{"formula": "BaO18V13", "sg": "R-3", "xc": "hybrid DFT (HSE06)", "computed least direct gap [eV]": 1.72, "density [g/cm³]": 5.31, "energy above competing phases [meV/atom]": 3}
{"formula": "InN2Ti", "sg": "P-3m1", "xc": "DFT (r2SCAN)", "computed least direct gap [eV]": 0.44}
{"formula": "MgSb2S4", "sg": "Pnma", "xc": "hybrid DFT (HSE06)", "computed least direct gap [eV]": 1.93}
{"formula": "Fe2O5V", "sg": "C2/c", "xc": "r²SCAN+U", "computed least direct gap [eV]": 1.33}
{"formula": "N4Si3", "sg": "Imma", "xc": "hybrid DFT (HSE06)", "computed least direct gap [eV]": 3.41, "observed": "N4Si3 (Fd-3m): band gap 4.85 eV (powder, soft X-ray emission and absorption)"}
{"formula": "BaSn2O5", "sg": "P-1", "case": "no spin", "xc": "DFT (r2SCAN)", "computed least direct gap [eV]": 3.16}
{"formula": "AlBO3", "sg": "C2/c", "xc": "hybrid DFT (HSE06)", "computed least direct gap [eV]": 6.93}
{"formula": "RbFeMoO5", "sg": "P21", "xc": "hybrid DFT (HSE06)", "computed least direct gap [eV]": 4.31}
{"formula": "BiCuO4Ti", "sg": "P4mm", "xc": "r²SCAN+rVV10", "computed least direct gap [eV]": 2.19}
{"formula": "orthorhombic GeSe", "xc": "r²SCAN+rVV10", "computed least direct gap [eV]": 0.57, "observed": "smallest direct gap 1.21 eV (orthorhombic layered, 300 K, photoreflectance)"}
{"formula": "K2O", "sg": "P63/mmc", "xc": "DFT (r2SCAN)", "computed least direct gap [eV]": 3.05}
{"formula": "Cr2PdRb2Se4", "sg": "Fmmm", "xc": "hybrid DFT (HSE06)", "computed least direct gap [eV]": 1.88}
{"formula": "Ba2O3Sn", "sg": "P21/c", "xc": "DFT (r2SCAN)", "computed least direct gap [eV]": 2.75}
{"formula": "GeSi3", "sg": "Pmma", "xc": "DFT (r2SCAN)", "computed least direct gap [eV]": 0.81}
{"formula": "BaCo2O3", "sg": "Fdd2", "xc": "r²SCANh", "computed least direct gap [eV]": 2.99, "density [g/cm³]": 5.75, "energy above competing phases [meV/atom]": -4}
{"formula": "Ag2BaO8Te2", "sg": "P1", "xc": "DFT (r2SCAN)", "computed least direct gap [eV]": 1.28}
{"formula": "In2GeSe2", "sg": "Pnma", "xc": "r²SCAN+rVV10", "computed least direct gap [eV]": 1.61}
{"formula": "AsMn2O3ScSr", "sg": "I4mm", "xc": "hybrid DFT (HSE06)", "computed least direct gap [eV]": 3.20}
{"formula": "hexagonal FeInO3", "xc": "r²SCAN+U", "computed least direct gap [eV]": 2.06}
{"formula": "Mg3Si9B36C", "sg": "R3m", "xc": "hybrid DFT (HSE06)", "computed least direct gap [eV]": 1.64}
{"formula": "As2O3", "sg": "I213", "xc": "hybrid DFT (HSE06)", "computed least direct gap [eV]": 2.99, "observed": "As2O3 (monoclinic, P21/c): band gap 4.0 eV"}
{"formula": "FeLi3N2", "sg": "Cmce", "xc": "hybrid DFT (HSE06)", "computed least direct gap [eV]": 3.07}
{"formula": "AlGaO3", "sg": "R32", "xc": "hybrid DFT (HSE06)", "computed least direct gap [eV]": 6.18, "observed": "AlGaO3 (alloy, R-3c): band gap 6.45 eV (film, XPS energy-loss onset)"}
{"formula": "HgMnTe", "sg": "P4/nmm", "xc": "hybrid DFT (HSE06)", "computed least direct gap [eV]": 1.22, "computed band gap with spin-orbit coupling [eV]": 0.32}